DFT results

Within LDA, Zn3CdO4 [#38] (remark: doubtful: the gap is so narrow that the bands may be inverted) is found to have a reciprocal of the direction-averaged inverse hole effective mass of 0.199 mₑ. Within PBE+D3(BJ), Mo4SSe7 [#156] (under biaxial strain of +0.8% in the (0001) plane) is found to have a reciprocal of the direction-averaged inverse hole effective mass of 0.985 mₑ, a strain energy per atom of 1.603 meV atom⁻¹ and an average in-plane normal stress (+ tensile, − compressive) of 1.780 GPa. SnSi3O8 [#65] ([010], [001] shear strain component = +1.12%) was studied in GGA-PBEsol, where its reciprocal of the direction-averaged inverse hole effective mass equals 1.335 mₑ, its strain energy per atom equals 0.431 meV atom⁻¹ and its τ_shear equals 1.375 GPa. Within GGA-PBE, LuScSi2O7 [C2] (-1.6% biaxial strain in the (010) plane) is found to have a reciprocal of the direction-averaged inverse hole effective mass of 2.939 mₑ, a strain energy per atom of 5.158 meV atom⁻¹ and an average in-plane normal stress (+ tensile, − compressive) of -4.216 GPa. Within rev-vdW-DF2, realgar (arsenic(II) sulfide) [#14] is found to have a reciprocal of the direction-averaged inverse hole effective mass of 1.182 mₑ. Within SCAN, AlBi2ScO6 [#146] (under biaxial strain of +1% in the (0001) plane) (remark: doubtful) is found to have a reciprocal of the direction-averaged inverse hole effective mass of 2.206 mₑ. Within GGA-PBEsol, GaScO3 [#161] (remark: doubtful) is found to have a reciprocal of the direction-averaged inverse hole effective mass of 1.914 mₑ. NaLaZr2O6 [Pmm2] was studied in GGA-PBE (remark: doubtful), where its reciprocal of the direction-averaged inverse hole effective mass equals 1.855 mₑ. Within GGA-PBEsol, Al3GaN4 [#115] (under biaxial strain of -3.6% in the (110) plane) (remark: doubtful) is found to have a reciprocal of the direction-averaged inverse hole effective mass of 1.021 mₑ. A two-dimensional crystal of MoWS2Te2 (isotropic in-plane strain of +4.8%) was studied in GLLB-SC, where its reciprocal of the direction-averaged inverse hole effective mass equals 2.042 mₑ. Ge3SiO8 [#10] (under biaxial strain of +2.4% in the (010) plane) was studied in rSCAN, where its reciprocal of the direction-averaged inverse hole effective mass equals 1.365 mₑ. BiCuBr4 [#166] was studied in PBE+D3(BJ) (remark: doubtful), where its reciprocal of the direction-averaged inverse hole effective mass equals 1.331 mₑ. TiSi5N8 [#82] was studied in GGA-PBEsol (remark: doubtful), where its reciprocal of the direction-averaged inverse hole effective mass equals 1.552 mₑ. Within GGA-PBEsol, Ti2SiGeO8 [#71] (+1.5% (001) biaxial strain, out-of-plane dimension fixed) is found to have a reciprocal of the direction-averaged inverse hole effective mass of 1.669 mₑ, a strain energy per atom of 8.532 meV atom⁻¹ and an average in-plane normal stress (+ tensile, − compressive) of 9.861 GPa. Within LDA, HgCd6Te7 [#160] is found to have a reciprocal of the direction-averaged inverse hole effective mass of 0.113 mₑ. ZnWO4 [P2/c] was studied in GGA-PBE (remark: doubtful), where its reciprocal of the direction-averaged inverse hole effective mass equals 1.193 mₑ. Sn2SSe3 [#12] (under biaxial strain of +2% in the (100) plane) was studied in r2SCAN+rVV10 (remark: doubtful), where its reciprocal of the direction-averaged inverse hole effective mass equals 0.576 mₑ. Cd5SSe4 [#160] (+3% (001) biaxial strain, out-of-plane dimension fixed) was studied in GGA-PBEsol, where its reciprocal of the direction-averaged inverse hole effective mass equals 0.142 mₑ, its strain energy per atom equals 16.47 meV atom⁻¹ and its average in-plane normal stress (+ tensile, − compressive) equals 3.240 GPa. Zr2SrBa3O8 [#38] was studied in GGA-PBE (remark: doubtful), where its reciprocal of the direction-averaged inverse hole effective mass equals 1.533 mₑ. Within r2SCAN+SOC, double perovskite ReSr2LiO6 [#225] (+3% axial strain in the [111] direction) is found to have a reciprocal of the direction-averaged inverse hole effective mass of 1.748 mₑ, a strain energy per atom of 5.762 meV atom⁻¹ and an axial stress under uniaxial loading (tensile positive) of 4.992 GPa. w-BN [P63mc] was studied in non-SCC DFTB (tight binding), where its reciprocal of the direction-averaged inverse hole effective mass equals 0.801 mₑ. Within GGA-PBE, YGe2SbTe5 [#156] (2 GPa) is found to have a reciprocal of the direction-averaged inverse hole effective mass of 0.105 mₑ. Within AM05, SnSiO4 [#216] (remark: doubtful) is found to have a reciprocal of the direction-averaged inverse hole effective mass of 2.207 mₑ. Within r²SCAN, AlYSi2O7 [#5] (remark: doubtful) is found to have a reciprocal of the direction-averaged inverse hole effective mass of 2.696 mₑ. NaLiO [P63/mmc] was studied in optB88-vdW, where its reciprocal of the direction-averaged inverse hole effective mass equals 1.464 mₑ. Zn4MgS5 [#160] was studied in GGA-PBEsol, where its reciprocal of the direction-averaged inverse hole effective mass equals 0.463 mₑ. SnSi2C3 [#156] was studied in GGA-PBEsol, where its reciprocal of the direction-averaged inverse hole effective mass equals 0.488 mₑ, its Voigt–Reuss–Hill shear modulus equals 133.7 GPa, its Young's modulus (Voigt–Reuss–Hill average) equals 323.1 GPa, its single-crystal elastic constant C11 equals 383.1 GPa and its single-crystal elastic constant C12 equals 91.96 GPa. NbPb2YO6 [#38] was studied in GGA-PBEsol, where its reciprocal of the direction-averaged inverse hole effective mass equals 0.684 mₑ. Within GGA-PBE, PdZnO2 [#53] (+2% (010) biaxial strain, out-of-plane dimension fixed) is found to have a reciprocal of the direction-averaged inverse hole effective mass of 1.278 mₑ, a strain energy per atom of 10.13 meV atom⁻¹ and an average in-plane normal stress (+ tensile, − compressive) of 6.440 GPa. BaNCTeCl [#11] was studied in mBJ (remark: doubtful), where its reciprocal of the direction-averaged inverse hole effective mass equals 2.056 mₑ. Within revTPSS, hafnium germanate [#113] (under biaxial strain of +2.4% in the (001) plane) is found to have a reciprocal of the direction-averaged inverse hole effective mass of 1.947 mₑ, a strain energy per atom of 12.95 meV atom⁻¹ and an average in-plane normal stress (+ tensile, − compressive) of 7.800 GPa. Within GGA-PBE, 3R-copper aluminum dioxide (+1.6% (0001) biaxial strain, out-of-plane dimension fixed) (remark: doubtful) is found to have a reciprocal of the direction-averaged inverse hole effective mass of 2.717 mₑ. Experiment gives unstrained CuAlO2 (delafossite 3R, R-3m) a hole mass of 0.9 m_e (single crystal, in the basal plane, 300 K, ARPES).